## Y2InGaC2O2 in No. 156, superlattice, 1/1 stacking
WC results
hole mass (harmonic mean over directions): 0.525 m_e

## La2FeIrPd2Sb4 in P4mm, 1 + 1 superlattice
WC results
density of states within about 0.4 eV of the Fermi level: 0.648 states/eV per atom

## VMoB3 in C2/m, 2 + 2 superlattice
PBEsol results
volume: 9 Å³/atom

## TaCoNiAl in No. 156, superlattice, 3/3 stacking
PBEsol results
bulk modulus: 213 GPa

## LaCo in No. 194
PBEsol results
lattice constant a: 4.663 Å
lattice constant c: 4.564 Å
density: 7.645 g/cm³
mean distance to the nearest neighbour: 2.603 Å
mean distance from Co to its 2 nearest neighbours: 2.282 Å

## RbKH2S2O6 in No. 2, superlattice, 2/2 stacking
r2SCAN results
volume: 14 Å³/atom

## Ga2S2Te in I41md
PBEsol results
formation energy: -0.6 eV/atom

## NaCuMnTe2 in No. 156
vdW-DF-C09 results
largest spin moment on one atom: 4.387 μB

## Cr3Si-type Nb3Rh
HSE06 results
computed band gap: 0.0 eV
measured: band gap 0 eV (A15, a metal, no gap)

## HfIrSi in No. 62
LDA results
remark: doubtful: it includes the strain energy of another functional's geometry
formation energy: -1.2 eV/atom

## Nb5Cu in No. 65
r2SCAN results
computed band gap: 0.0 eV

## Ba3PtAu8 in No. 166
HSE06 results
computed band gap: 0.0 eV

## Zr2TeSeS2 in P2/m, 2 + 2 superlattice
r2SCAN+D3(BJ) results
formation energy: -1.6 eV/atom

## 3R-TaSe2 in No. 160
r2SCAN+D3(BJ) results
volume: 22 Å³/atom
measured: TaSe2 (P63/mmc): volume 21.58 Å³/atom (diffraction)

## Ca2AgMg in P21/m
r2SCAN results
density of states within about 0.4 eV of the Fermi level: 0.713 states/eV per atom

## BeCd2SSe2 in No. 44
HSE06 results
formation energy: -0.7 eV/atom

## CoPdMn2 in No. 166
vdW-DF-cx results
remark: doubtful: it includes the strain energy of another functional's geometry
formation energy: 0.2 eV/atom

## K6OSe2 in No. 164
HSE06 results
remark: doubtful: it includes the strain energy of another functional's geometry
formation energy: -1.1 eV/atom

## LaGaTeSe in No. 6, superlattice, 4/4 stacking
r2SCAN results
mean distance from Se to its nearest neighbour: 2.750 Å
mean distance from Te to its nearest neighbour: 2.859 Å

## BaSrAu3Al4As in Pmm2, 1 + 1 superlattice
PET-OMat-S (machine-learned potential) results
highest zone-centre vibration of the computed cell: 286.0 cm⁻¹

## BiNbO4 in No. 36
r2SCAN+rVV10 results
onset of strong absorption (10 per μm): 3.643 eV
reflectance at 589 nm: 20.16 %
refractive index at 589 nm: 2.630
extinction coefficient at 589 nm: 0.000
refractive index at 193 nm: 2.039
extinction coefficient at 193 nm: 1.707

## Ba3Sr3Sn2O2 in No. 166, superlattice, 1/1 stacking
WC results
computed band gap: 0.0 eV

## TaVNi6 in No. 11, superlattice, 2/2 stacking
r2SCAN results
density of states within about 0.4 eV of the Fermi level: 0.717 states/eV per atom

## SrMg2Cu in No. 63
PBEsol results
volume: 24 Å³/atom